DFT results

Pt1 S2 (P-3m1, No. 164) was studied in PBE+D3(BJ) (remark: without LO-TO splitting), where its maximum zone-center phonon frequency (no LO-TO splitting) equals 330 cm^-1. As measured, Pt1 S2 (P-3m1) has a highest zone-centre phonon of 343 cm⁻¹ (film, Raman).
Mg1 O4 Zn3 (P3m1, No. 156) (+1.2% biaxial strain in the (11-20) plane) was studied in PBEsol (remark: without LO-TO splitting), where its maximum zone-center phonon frequency (no LO-TO splitting) equals 577 cm^-1.
cubic SnTe (-2% biaxial strain in the (110) plane) was studied in PBE+SOC (remark: without LO-TO splitting), where its maximum zone-center phonon frequency (no LO-TO splitting) equals 41 cm^-1. Experiment gives unstrained SnTe (rock salt, Fm-3m) a zone-centre TO phonon of 3.2 meV (4 K).
Within PW91, CuTaO3 (Cmcm) (remark: doubtful: it relaxed to a cell whose proportions differ from the given one's by over 8%; without LO-TO splitting) is found to have a maximum zone-center phonon frequency (no LO-TO splitting) of 819 cm^-1.
Ge2 Nb1 O6 Sb1 (Amm2, No. 38) was studied in MACE-MPA-0 (machine-learned potential) (remark: without LO-TO splitting), where its maximum zone-center phonon frequency (no LO-TO splitting) equals 745 cm^-1.
B1 P1 S4 (I222, No. 23) was studied in rev-vdW-DF2 (remark: without LO-TO splitting), where its maximum zone-center phonon frequency (no LO-TO splitting) equals 713 cm^-1.
O6 Pb1 Sn1 Sr1 Ti1 (Pmm2, No. 25) was studied in MACE-MPA-0 (machine-learned potential) (remark: without LO-TO splitting), where its maximum zone-center phonon frequency (no LO-TO splitting) equals 717 cm^-1.
In1 N4 Sc2 Y1 (Pmm2, No. 25) was studied in PET-OMat-S+D3(BJ) (machine-learned potential) (remark: without LO-TO splitting), where its maximum zone-center phonon frequency (no LO-TO splitting) equals 594 cm^-1.